First-principles data

Be15WS16 (I-43m) / DFT-r2SCAN / magnetic moment 0.0 μB/atom
SrTe3O8 (P42/m, No. 84) / DFT-r2SCAN / electronic permittivity by r2SCAN 4.69
ErTaSi (P4/nmm) / DFT-PBEsol (remark: 4f moments left out; the magnetic order is undecided) / magnetic moment 0.1 μB/atom
Na2MgBr4 (I4/mmm, No. 139) / r2SCAN+rVV10 / magnetic moment 0.0 μB/atom
Gd2O2Se (P-3m1) / DFT-HSE06 / computed least direct gap 3.36 eV [experimental value: optical gap = 3.6 eV (roughly, at an unstated temperature, on a powder)]
Hf3Si2 (P4/mbm, No. 127) / r2SCAN+rVV10 / density 11.04 g/cm³ / energy above competing phases -22 meV/atom / cohesive energy 6.80 eV/atom / states at Fermi level 0.64 per eV per atom [experimental value: density = 10.92 g/cm³ (U3Si2 type)]
Ca3CoMnO6 (C2/c, No. 15) / r2SCAN+U+rVV10 / largest atomic moment 2.56 μB / magnetisation 0.00 T / lead of parallel spins over the best other order -7 meV per magnetic atom
TaNiSi (Pnma, No. 62) / DFT-r2SCAN / formation energy -0.7 eV/atom
Mn3Fe2Ge3(10-12) surface (P63/mcm, No. 193) / DFT-r2SCAN / work function 4.5 eV
Ag5Al (C2/m, No. 12) / DFT-r2SCAN / magnetic moment 0.0 μB/atom
Cu3In2(11-20) surface (P-3m1, No. 164) / RPA, on RPBE's structures (remark: relaxed again to a volume 8% larger than its try's) / adsorption energy of CO in the RPA -0.59 eV
TaZn3(311) surface (Pm-3m, No. 221) / DFT-r2SCAN / surface energy 2.2 J/m2
HfAu3(021) surface (Pmmn, No. 59) / r2SCAN+rVV10 / work function 4.7 eV
Ca4Ni2CuC5 (C2/m, No. 12) / DFT-r2SCAN / volume 16 Å³/atom
Sr7Bi3O2(001) surface (I4/mmm, No. 139) / DFT-r2SCAN / surface energy 0.3 J/m2
Co7Ga3 (C2/m, No. 12) / DFT-r2SCAN / density 8.93 g/cm³ / energy above competing phases 4 meV/atom / cohesive energy 4.27 eV/atom / states at Fermi level 0.48 per eV per atom
CsGeVS5 (P-1, No. 2) / DFT-r2SCAN / formation energy -0.9 eV/atom
Rb3NbTe2Se2 (Pnma, No. 62) / r2SCAN+rVV10 / magnetic moment 0.0 μB/atom
La2Ir4ZnGe3 (P-4m2, No. 115) / DFT-r2SCAN / magnetic moment 0.0 μB/atom
Li3MnGa4(101) surface (I4/mmm, No. 139) / DFT-r2SCAN (remark: perhaps lowered by a distortion) / surface energy 0.7 J/m2
FeCo5Ge3 (P63/mcm, No. 193) / DFT-r2SCAN / spin polarisation of the current, negative for the minority spin 42 % / lowest plasma frequency of any direction 2.07 eV / highest plasma frequency of any direction 2.85 eV / resistivity times mean free path 22.9 10⁻¹⁶ Ω m² / resistivity times mean free path, along the best axis 14.7 10⁻¹⁶ Ω m² / resistivity times mean free path, along the worst axis 31.7 10⁻¹⁶ Ω m²
Hf5ZrN6 (P63/mcm, No. 193) / DFT-r2SCAN / magnetic moment 0.0 μB/atom
InAsSe (Pnma, No. 62) / a learned potential, on slabs that it relaxed and DFT didn't / mean surface energy of the equilibrium shape, from slabs that a learned potential relaxed and DFT didn't 0.66 J/m² / share of the equilibrium shape on its main form of face, from slabs that a learned potential relaxed and DFT didn't 23 % / flatness of the equilibrium shape, from slabs that a learned potential relaxed and DFT didn't 1.39 / elongation of the equilibrium shape, from slabs that a learned potential relaxed and DFT didn't 1.01 / sphericity of the equilibrium shape, from slabs that a learned potential relaxed and DFT didn't 0.939
BaHgGeTe4 (Ama2) / derived from HSE06, and from the study of doping limits (r2SCAN+rVV10, against HSE06's band edges) / span between the two doping limits 1.03 eV
InAlN2 (Pmc21, No. 26), Cu at an interstitial site / a hydrogen-like model (on r2SCAN's band mass) (remark: a hydrogen-like estimate) / defect's donor level, below the conduction-band bottom 0.03 eV
Nb3Se4 (P63/m), (12-30) surface / DFT-r2SCAN / surface energy 0.8 J/m2
Cu16Hg7MnGe8S32 (Cm) / DFT-r2SCAN / volume 20 Å³/atom
hexagonal ZrO(11-22) surface / DFT-r2SCAN / surface energy 1.8 J/m2
Bi7VSb24S48 (Cm, No. 8) / r2SCAN+rVV10 / formation energy -0.3 eV/atom
cubic GeTe / r2SCAN+rVV10 / density 6.33 g/cm³ / cohesive energy 3.30 eV/atom [experimental value: density = 6.14 g/cm³ (halite); GeTe (R3m): cohesive energy = 589 kJ/mol (heats of formation)]
Ba3Fe3Ge2TaO14 (P321) / DFT-HSE06 / computed least direct gap 4.32 eV / density 5.44 g/cm³ / energy above competing phases -8 meV/atom
HoCoSi (Pnma, No. 62) / revTPSS / volume 16 Å³/atom